DFT results

Li5AgCu4 [Cmmm]; PBEsol; volume: 13.4 Å³ per atom
SrZnSi [No. 194]; r2SCAN+SOC; volume: 23.8 Å³ per atom
PbHg<sub>4</sub>Te<sub>3</sub>Se<sub>2</sub> [No. 12]; PBEsol; volume: 26.4 Å³ per atom
HgZn<sub>3</sub>S<sub>2</sub>Se<sub>2</sub> [No. 6]; MACE-MPA-0 (machine-learned potential); volume: 23.6 Å³ per atom
vanadium(III) chloride [No. 167]; LDA; volume: 19.0 Å³ per atom; vs measured: VCl3 (R-3): volume 22.62 Å³/atom (diffraction)
MgNi2Al [P4/mmm]; r2SCAN+rVV10; volume: 12.6 Å³ per atom
C2F6S [P21/m], at 4 GPa; r2SCAN+rVV10; volume: 11.0 Å³ per atom
MgAg<sub>2</sub>GeSe<sub>4</sub> [No. 121]; r2SCANh; volume: 25.8 Å³ per atom
SrCuGe [No. 194], -0.8% biaxial strain parallel to (11-20); r2SCAN; volume: 23.2 Å³ per atom
LaPd [No. 63]; PBEsol; volume: 24.5 Å³ per atom
MgHgTe2 [P-4m2]; PET-OMAD-S (machine-learned potential); volume: 33.9 Å³ per atom
V3S2 [I4/mmm], at 6 GPa; rVV10; volume: 14.1 Å³ per atom